Calculated properties

Pt/Rh/Pd(111) surface strained by +2% by RPBE with the computational hydrogen electrode -> ORR overpotential η<sub>ORR</sub> 0.611 V, hydrogen evolution overpotential 0.08 V
CdSnF6 (R-3) by an optimally tuned hybrid (PBE-based, with a spin-orbit correction) -> calculated difference between the minimum direct gap and the fundamental gap with the optimally tuned hybrid functional 0.00 eV
dinickel boride (#140) by DFT (r2SCAN) -> volume 8.5 Å3/atom; vs experiment: volume = 8.82 Å³/atom (diffraction)
1T-vanadous chloride (#164) by r2SCAN+rVV10 -> net spin moment 0.00 μB/atom
lutetium oxysulphide(10-10) surface (#194) by DFT (r2SCAN) -> surface energy γ 1.04 J m⁻²
cerium(IV) orthosilicate (#141) by DFT (r2SCAN) -> calculated energy band gap 1.85 eV
Mg<sub>2</sub>P<sub>2</sub>Se<sub>6</sub> (#148) by r2SCAN+rVV10 -> density 4.06 g/cc, formation energy ΔE<sub>cp</sub> relative to the most competing phases -94 meV/atom, cohesive energy per atom 3.42 eV atom⁻¹
[Ni(TiF<sub>6</sub>)(pyrazine)2]_n by PBE-D4 -> limiting pore aperture 3.22 Å, binding energy E<sub>b</sub> of adsorbed CO<sub>2</sub> 56.3 kJ/mol, binding energy E<sub>b</sub> of adsorbed C<sub>2</sub>H<sub>2</sub> 56.7 kJ/mol, binding energy of xenon 33.9 kJ/mol